Computed values

## Ni2InBi (Pmn21, #31), (010) plane strained biaxially by +3%
DFT-PBE results
volume: 18.2 Å³ per atom

## SnCdS2 (P-6m2)
rev-vdW-DF2 results
volume: 30.2 Å³ per atom

## Zn3P2 (Pn-3m, #224), at 4 gigapascals
DFT-PBEsol results
volume: 17.0 Å³ per atom
experiment: Zn3P2 (P42/nmc) at ambient pressure: volume = 18.59 Å³/atom (diffraction)

## Mg2ZnO3 (Immm, #71), (001) plane strained biaxially by +4.5%
CHGNet 0.3.0+D3(BJ) (machine-learned potential) results
volume: 10.1 Å³ per atom